Simulation summary

[r2SCAN meta-GGA] Ta2VMo3 in P4/mmm: volume = 16 Å³ per atom
[DFT (PBEsol)] Nb4CoAg2 in Cmmm, #65: volume = 16 Å³ per atom
[AM05] Sr2TiRuO6 in Fm-3m, #225: volume = 12 Å³ per atom
[r2SCAN meta-GGA] LaY5PSb5 in Cm: volume = 30 Å³ per atom
[PET-OMat-S (machine-learned potential)] Ni4PdAl3 in P4/mmm: volume = 12 Å³ per atom
[r2SCAN+D3(BJ)] Nb3Te2 in Fmmm: volume = 22 Å³ per atom
[HSE06 hybrid DFT] Ca4FeMn2C5 in C2/m, #12 (remark: doubtful): volume = 18 Å³ per atom
[PET-OMat-S (machine-learned potential)] FeIr2Rh in I-4m2, #119: volume = 13 Å³ per atom
[r2SCAN meta-GGA] Pd4Au7 in P-1, #2: volume = 17 Å³ per atom
[DFT (PBEsol)] MnCoCuNi in Pmmm, #47: volume = 11 Å³ per atom
[DFT (PBEsol)] U4SbPN4 in Cmmm: volume = 17 Å³ per atom
[DFT (PBEsol)] Sc8P2As2BiSb3 in C2/m, #12: volume = 22 Å³ per atom
[DFT (PBEsol)] CdSn3Se4 in R-3m, #166: volume = 25 Å³ per atom
[r2SCAN meta-GGA] NbPdSi in Pnma, #62: volume = 15 Å³ per atom
[HSE06 hybrid DFT] AlVO4 in Fd-3m: volume = 11 Å³ per atom
[DFT (PBEsol)] SrBi2HfS4O2 in P1, #1: volume = 23 Å³ per atom
[HSE06 hybrid DFT] InAlAsSb in P3m1, #156: volume = 29 Å³ per atom
[EAM (force field)] Ag5PdAl9 in R3, #146: volume = 19 Å³ per atom
[DFT (PBEsol)] Au3Zn in P-6m2, #187: volume = 16 Å³ per atom [measured: Au3Zn (Cmce): volume 16.26 Å³/atom (diffraction)]
[r2SCAN meta-GGA] Au3SnBi2 in Fmmm, #69: volume = 25 Å³ per atom
[DFT (PBEsol)] Zn3Sn2SiO9 in C2, #5: volume = 15 Å³ per atom
[DFT (PBEsol)] In2AlAsSb2 in F222, #22: volume = 24 Å³ per atom
[SevenNet-l3i5 (machine-learned potential)] NaAcPb2S4 in I-4m2: volume = 27 Å³ per atom
[DFT (PBEsol)] TiRu2NiSi2 in P4mm, #99: volume = 13 Å³ per atom
[DFT (PBEsol)] Sm2S3 in Pnma, #62: volume = 22 Å³ per atom
[DFT (PBEsol)] Hf8AlGaGe2B4 in Imm2, #44: volume = 17 Å³ per atom
[SG4] Rb2KAs in Cmcm, #63: volume = 40 Å³ per atom
[DFT (PBEsol)] LuNi2Al5 in Immm, #71: volume = 16 Å³ per atom
[DFT-LDA] CoPtSe4 in P2/m, #10: volume = 19 Å³ per atom
[r2SCAN meta-GGA] Ti3Co4Al in Fmmm, #69: volume = 13 Å³ per atom
[r2SCAN meta-GGA] Ga2AlBAs4 in Cm: volume = 20 Å³ per atom
[PET-MAD-S 1.6 (machine-learned potential)] NaAgZn2In2S6 in Pm, #6: volume = 23 Å³ per atom